First-principles data

- MgBeGe2P4 in I-4: r2SCAN meta-GGA elastic Debye temperature 475.5 K
- KBaAs in P-62m: N12 elastic Debye temperature 174.7 K
- Cs2MgSnSe4 in I-42m: GGA-PBEsol elastic Debye temperature 159.1 K
- CdGeAs2 in P-4m2: GGA-PBEsol elastic Debye temperature 227.0 K [observed: CdGeAs2 (chalcopyrite, I-42d): Debye temperature 241 K (calorimetric, 0 K value, low-temperature specific heat)]
- MnRu2Zn in Fm-3m: r2SCAN meta-GGA (remark: not the ground state; doubtful) elastic Debye temperature 406.1 K
- Na2BrI in Imma: PBEsol+D3 elastic Debye temperature 196.0 K
- Mo3Pt5 in Pbam: MEAM (force field) elastic Debye temperature 291.1 K
- ZrMo5 in Cmmm: HSE06 hybrid DFT elastic Debye temperature 432.9 K
- TiNi3 in Pmmn: PET-OMat-S (machine-learned potential) elastic Debye temperature 447.5 K
- BaPb in P-1: GGA-PBEsol (remark: doubtful: it relaxed to a cell whose proportions differ from the given one's by over 8%) elastic Debye temperature 147.0 K
- InSc4N5 in I4/m: GGA-PBEsol elastic Debye temperature 756.6 K
- La2ScSn2 in Immm: r2SCAN meta-GGA elastic Debye temperature 264.0 K
- hcp Sn in P6_3/mmc: GFN1-xTB (tight binding) elastic Debye temperature 334.8 K [observed: Sn (I41/amd): Debye temperature 200 K (compiled low-temperature limit)]
- La3Au2Sn4 in C2/m: r2SCAN meta-GGA elastic Debye temperature 214.8 K
- Ga2In2As3Sb in P3m1: GGA-PBEsol elastic Debye temperature 254.9 K
- AuAg in I4_1/amd, started as I41/amd: r2SCAN meta-GGA elastic Debye temperature 183.4 K
- V3Pb in Cmcm: GGA-PBEsol elastic Debye temperature 326.5 K
- LuZnPO in R-3m: GGA-PBEsol elastic Debye temperature 378.0 K
- TaAg in P4/mmm: HSE12s elastic Debye temperature 242.1 K
- Li2Ga2SiS6 in Cc, on the lattice of Li2In2SiS6: GGA-PBEsol elastic Debye temperature 314.5 K
- MoIr3Pt2 in C2/m: GGA-PBEsol elastic Debye temperature 405.6 K
- SrTaNO2 in P4mm: GGA-PBEsol elastic Debye temperature 469.5 K
- RuPd8 in I4/mmm: r2SCAN meta-GGA elastic Debye temperature 328.9 K
- Hg2SiS4 in I-42m: r2SCAN meta-GGA elastic Debye temperature 186.2 K
- Ti2TaVGe2 in Immm: r2SCAN meta-GGA elastic Debye temperature 404.6 K
- GeTe in P6_3/mmc: r2SCAN meta-GGA elastic Debye temperature 246.2 K [observed: GeTe (trigonal, distorted NaCl, R3m): Debye temperature 205 K (calorimetric, three-dimensional Debye fit, 50 K to room temperature)]
- HfZrO4 in Pm: WC elastic Debye temperature 455.9 K
- MgBi2O6 in P-42_1m: MACE-MPA-0 (machine-learned potential) elastic Debye temperature 347.9 K
- Na2LaBiSe4 in P2/m: GGA-PBEsol elastic Debye temperature 217.2 K
- Cs2TlBr3 in Immm: r2SCAN meta-GGA elastic Debye temperature 107.0 K
- In6N2P3Sb in Pm: PET-OMat-S (machine-learned potential) elastic Debye temperature 268.9 K